1. ZnMgSSe (P3m1), under biaxial strain of +3% in the (0001) plane, other dimensions fixed: PBEsol hole mass (harmonic mean over directions) 0.476 m_e
2. K4ZnAsP (R3m), +3% uniaxial strain along [11-20], other dimensions held: r2SCAN theoretical band gap 1.14 eV
3. Ir2Co3Si10 (R-3m): PBEsol energy of formation -0.56 eV/atom
4. Zn4P2S (P4/mmm): PBEsol (remark: doubtful) density of states within about 0.2 eV of the Fermi level 0.289 states/eV per atom
5. Ga3PAs2 (Imm2): LDA bulk modulus 80 GPa
6. NiCo2Ru (P4/mmm): MACE-MPA-0 (machine-learned potential) (remark: without LO-TO splitting) top optical phonon 211 cm-1
7. HfTi2CN2 (I4/mmm): PBE energy of formation -1.44 eV/atom
8. wurtzite GaN (P63mc), at 4 GPa: HSE06@PBE theoretical band gap 3.37 eV; vs experiment: GaN (hexagonal, P63mc) at ambient pressure: band gap = 3.4 eV
9. PtSe2, sheet, -1.5% biaxial strain in its plane: PBE+SOC theoretical band gap 1.12 eV
10. CuAgS (Cmcm): HSEsol theoretical smallest direct gap 1.065 eV; vs experiment: CuAgS (room-temperature orthorhombic (beta), Cmc21): band gap = 0.9 eV (optical diffuse reflectance)
11. InBiSe (P3m1): PBEsol volume 27.2 Å³/atom
12. CdHgSSe (P3m1): PBEsol lattice constant a 4.238 Å, lattice constant c 6.912 Å, density 6.551 g/cm³, mean distance to the nearest neighbour 2.563 Å, shortest distance from Cd to its first shell of neighbours 2.533 Å, longest distance from Cd to its first shell of neighbours 2.618 Å
13. InScY2N4 (I4/mmm), -1% biaxial strain parallel to (110): PET-OMAD-S+D3(BJ) (machine-learned potential) energy relative to the unstrained cell 3.038 meV/atom, mean in-plane stress, positive in tension -3.783 GPa
14. W3MoS4Se4 (Pm), +1.5% uniaxial strain along [010]: r²SCAN+rVV10 hole mass (harmonic mean over directions) 0.716 m_e
15. TiGeSi (F222), +1.5% [001] uniaxial strain: PET-OMat-S (machine-learned potential) volume 15.3 Å³/atom
16. K2ClI (R-3m): HSE06@PBE theoretical band gap 4.64 eV